First-principles data

Calculations on vacancy-ordered double perovskite cesium hexabromotitanate with r2SCAN+rVV10 yield a cell volume per atom of 33 A^3/atom.
Calculations on LuTe2Tl (R-3m) with r2SCAN+rVV10 yield a cell volume per atom of 33 A^3/atom.
With r²SCAN, we obtain for chalcopyrite copper gallium selenide a cell volume per atom of 22 A^3/atom. Experimentally, it has a volume of 21.76 Å³/atom (293 K, diffraction).
Calculations on chalcopyrite silver aluminum disulfide with r²SCAN yield a cell volume per atom of 21 A^3/atom. When AgAlS2 (I-42d) is measured, the volume is 20.80 Å³/atom (diffraction).
Calculations on Rb2TiBr6 (rubidium hexabromotitanate(IV)) (Fm-3m) with r2SCAN+rVV10 yield a cell volume per atom of 31 A^3/atom.